Within DFT (LDA), KVO3 [Pbcm] (remark: of the electrons alone, at long wavelengths) is found to have a n of 1.89 and a linear birefringence of 0.142. As measured, KVO3 (Pbcm) has a refractive index of 1.901 (at 589 nm, greatest principal value) and a size of the birefringence of 0.142.
double perovskite Ba2EuSbO6 was studied in hybrid DFT (HSE06) (remark: of the electrons alone, at long wavelengths), where its n equals 1.97 and its linear birefringence equals 0.00709.
zircon-type TbPO4 was studied in hybrid DFT (HSE06) (remark: of the electrons alone, at long wavelengths), where its n equals 1.74 and its linear birefringence equals 0.101. In the lab, it shows a refractive index of 1.866 (at 589 nm, along c).
bixbyite In2O3 was studied in RPBE (remark: of the electrons alone, at long wavelengths), where its n equals 2.25 and its linear birefringence equals 0.000. As measured, it has a refractive index of 2.08 (cubic, Tl2O3 type, at 589.3 nm).
3C-SiC [F-43m] was studied in DFT (PBEsol) (remark: of the electrons alone, at long wavelengths), where its n equals 2.66 and its linear birefringence equals 0.000. Measurements on it find a refractive index of 2.55 (300 K). Measurements on SiC (phase not stated) find a size of the birefringence of 0.043 (single crystal, at 589 nm).
magnesite (MgCO3) [R-3c] was studied in r²SCAN+D3 (remark: of the electrons alone, at long wavelengths), where its n equals 1.63 and its linear birefringence equals 0.177. Measurements on it find a refractive index of 1.65 (magnesite, at 589 nm, mean of the principal indices) and a size of the birefringence of 0.2 (magnesite, at 589 nm).
columbite CoNb2O6 was studied in BLYP (remark: of the electrons alone, at long wavelengths), where its n equals 2.67 and its linear birefringence equals 0.251.
Within r²SCAN+rVV10, 1T-SnS2 (remark: of the electrons alone, at long wavelengths) is found to have a n of 2.60 and a linear birefringence of 0.452. Experiment gives it a refractive index of 2.16 (at 589 nm, least principal value) and a size of the birefringence of 0.69 (CdI2 type, single crystal, at 690 nm).
BN [F-43m] (based on the r2SCAN crystal structure) was studied in r²SCAN with independent particles and HSE06's gap, at long wavelengths, where its n equals 2.05 and its linear birefringence equals 0.000. Experiment gives BN (F-43m) a refractive index of 2.117 (zincblende, nominally at 540-590 nm). Experiment gives BN (hexagonal layered (hBN), P63/mmc) a size of the birefringence of 0.9 (single crystal, at 250 nm, optically negative, imaging spectroscopic ellipsometry).
B1 KCl (structure relaxed with r2SCAN+D4) was studied in DFT (r2SCAN) (remark: of the electrons alone, at long wavelengths), where its n equals 1.50 and its linear birefringence equals 0.000. In experiments on it, the refractive index is 1.4904 (at 589 nm).
alpha-BeO was studied in RPBE (remark: of the electrons alone, at long wavelengths), where its n equals 1.76 and its linear birefringence equals 0.0185. In the lab, it shows a refractive index of 1.719 (bromellite (wurtzite type), at 589 nm) and a size of the birefringence of 0.015 (bromellite, at 589 nm).
chalcopyrite CdSiAs2 [I-42d] was studied in HSEsol (remark: of the electrons alone, at long wavelengths), where its n equals 3.27 and its linear birefringence equals 0.0168.
beryllonite (NaBePO4) [P21/c] was studied in DFT (PBEsol) (remark: of the electrons alone, at long wavelengths), where its n equals 1.60 and its linear birefringence equals 0.0110. When NaBePO4 (P21/c) is measured, the refractive index is 1.558 (beryllonite, at 589 nm, single listed index) and the size of the birefringence is 0.009 (beryllonite, single crystal, at 589 nm).
Within BLYP, Ba3V4O13 [C2/c] (remark: it relaxed far from the starting structure; of the electrons alone, at long wavelengths) is found to have a n of 1.82 and a linear birefringence of 0.0475.
cubic AlAs was studied in PBE0 (remark: of the electrons alone, at long wavelengths), where its n equals 2.83 and its linear birefringence equals 0.000. As measured, it has a refractive index of 3.178 (zincblende, at 573 nm).
monoclinic NdPO4 was studied in revPBE (remark: of the electrons alone, at long wavelengths), where its n equals 1.86 and its linear birefringence equals 0.0901. Experiment gives it a refractive index of 1.795 (monazite, at 589 nm, middle principal value, natural mineral).
Within hybrid DFT (HSE06), Na3AlF6 [P21/c] (remark: of the electrons alone, at long wavelengths) is found to have a n of 1.34 and a linear birefringence of 0.00152. Experiment gives Na3AlF6 (P21/c) a refractive index of 1.35 (at 5000 nm) and a size of the birefringence of 0.001 (cryolite, single crystal, at 589 nm).
B1 KBr was studied in hybrid DFT (HSE06) (remark: of the electrons alone, at long wavelengths), where its n equals 1.55 and its linear birefringence equals 0.000. When it is measured, the refractive index is 1.53 (infrared).
Within DFT (PBEsol), BaTm2ZnO5 [Pnma] (remark: of the electrons alone, at long wavelengths) is found to have a n of 2.14 and a linear birefringence of 0.0207.
Bi4Si3O12 [I-43d] was studied in DFT (r2SCAN) (remark: of the electrons alone, at long wavelengths), where its n equals 1.98 and its linear birefringence equals 0.000. Experiment gives it a refractive index of 2.05 (eulytine, at 589 nm).
melilite-type Ca2ZnSi2O7 was studied in PBE+D3 (remark: of the electrons alone, at long wavelengths), where its n equals 1.75 and its linear birefringence equals 0.0103. Experiment gives Ca2ZnSi2O7 (P-421m) a refractive index of 1.6718 (hardystonite, at 589 nm, in the basal plane).
Within DFT (PBEsol), tetragonal BaWO4 (remark: of the electrons alone, at long wavelengths) is found to have a n of 1.88 and a linear birefringence of 0.00252. In experiments on BaWO4 (I41/a), the refractive index is 1.84.
Sr2CuO2Br2 [I4/mmm] was studied in PBE0 (remark: of the electrons alone, at long wavelengths), where its n equals 1.90 and its linear birefringence equals 0.173.
Within DFT (r2SCAN), α-Al2O3 [R-3c] (structure relaxed with r2SCAN+D4) (remark: of the electrons alone, at long wavelengths) is found to have a n of 1.75 and a linear birefringence of 0.00898. Experiment gives Al2O3 (R-3c) a refractive index of 1.76 (sapphire, birefringent) and a size of the birefringence of 0.008 (corundum, single crystal, visible).
Ba2ZnSi2O7 [C2/c] was studied in hybrid DFT (HSE06) (remark: of the electrons alone, at long wavelengths), where its n equals 1.69 and its linear birefringence equals 0.0231.
Within PBE0, InI [Cmcm] (remark: of the electrons alone, at long wavelengths) is found to have a n of 2.72 and a linear birefringence of 0.147.
Ruddlesden-Popper Sr2TiO4 (based on the r2SCAN crystal structure) was studied in r²SCAN with independent particles and HSE06's gap, at long wavelengths, where its n equals 2.05 and its linear birefringence equals 0.0304.
FeBr2 [P-3m1] (r2SCAN+U+rVV10 relaxed structure) was studied in hybrid DFT (HSE06) (remark: on the structure from r²SCAN+U+rVV10, of the electrons alone, at long wavelengths), where its n equals 1.98 and its linear birefringence equals 0.225.
Ba2GdNbO6 [I4/m] was studied in revPBE (remark: of the electrons alone, at long wavelengths), where its n equals 2.22 and its linear birefringence equals 0.0210.
rock-salt BaS [Fm-3m] (on the r2SCAN+rVV10 structure) was studied in DFT (r2SCAN) (remark: of the electrons alone, at long wavelengths), where its n equals 2.10 and its linear birefringence equals 0.000. When it is measured, the refractive index is 2.155 (at 589 nm).
CoBr2 [P-3m1] (geometry from r2SCAN plus rVV10 nonlocal correlation) was studied in hybrid DFT (HSE06) (remark: on the structure from r²SCAN+rVV10, of the electrons alone, at long wavelengths), where its n equals 2.02 and its linear birefringence equals 0.208.
CsCl-type TlBr [Pm-3m] was studied in r²SCAN+D3 (remark: of the electrons alone, at long wavelengths), where its n equals 2.37 and its linear birefringence equals 0.000. Measurements on it find a refractive index of 2.37.